{"compound": "HP1-SiS2", "space_group": "P21/c", "method": "r²SCAN+D3(BJ)", "remark": "without LO-TO splitting", "highest zone-center phonon [cm-1]": 606, "measured": "SiS2 (bulk chain structure of edge-sharing tetrahedra, Ibam): highest zone-centre phonon 630 cm⁻¹ (Raman)"}
{"compound": "trigonal lithium aluminum selenide", "space_group": "P-3m1, No. 164", "method": "LDA (VWN)", "electron effective mass [m_e]": 0.36}
{"compound": "monoclinic Cd2ZnPt6Rh3", "space_group": "C2/m, No. 12", "method": "WC", "remark": "doubtful: it includes the strain energy of another functional's geometry", "energy of mixing from RhPt2Zn and RhPt2Cd in the Cmmm structure [meV/atom]": 5.556}
{"compound": "ZrWVN2", "space_group": "Cc", "method": "MACE-MPA-0 (machine-learned potential)", "remark": "without LO-TO splitting", "highest zone-center phonon [cm-1]": 492}
{"compound": "rhombohedral Mg4KSb3", "space_group": "R-3m, No. 166", "system": "ε_biax = +3% in the (0001) plane", "method": "MACE-MPA-0+D3(BJ) (machine-learned potential)", "volume [Å³/atom]": 29.8}
{"compound": "BeCd3S4", "space_group": "P-43m", "system": "-0.5% biaxial strain in the (001) plane", "method": "HSE06", "computed smallest direct gap [eV]": 2.792}
{"compound": "Li3Lu3ZnAg2", "space_group": "P-6", "method": "PBEsol", "density of states within about 0.4 eV of the Fermi level [states/eV per atom]": 0.814, "shear modulus (Hill average) [GPa]": 15.32, "Young's modulus (Hill average) [GPa]": 41.98, "highest zone-centre vibration of the computed cell [cm⁻¹]": 400.4, "energy of mixing from LiLuZn and LiLuAg in the P-62m structure [meV/atom]": 4.019, "Poisson's ratio (Hill average)": 0.370}
{"compound": "cubic WFeCa2O6", "space_group": "Fm-3m, No. 225", "method": "PBEsol", "remark": "without LO-TO splitting", "highest zone-center phonon [cm-1]": 849}
{"compound": "monoclinic silver metavanadate", "space_group": "Cm, No. 8", "method": "B3PW91", "computed band gap [eV]": 3.52}
{"compound": "tetragonal MgCs2H4", "space_group": "I4/mmm, No. 139", "system": "uniaxial strain ε = +0.8% along [100]", "method": "AM05", "energy relative to the unstrained cell [meV/atom]": 0.135, "uniaxial stress, positive in tension [GPa]": 0.266}
{"compound": "rhombohedral SnMn2CdO6", "space_group": "R3, No. 146", "system": "lattice parameters set to ZnMn2SnO6 values", "method": "PBEsol", "largest spin moment on one atom [μB]": 3.664}
{"compound": "monoclinic ordered ZrS1.5Te0.5", "space_group": "Pm, No. 6", "method": "BEEF-vdW", "formation energy [eV/atom]": -1.43}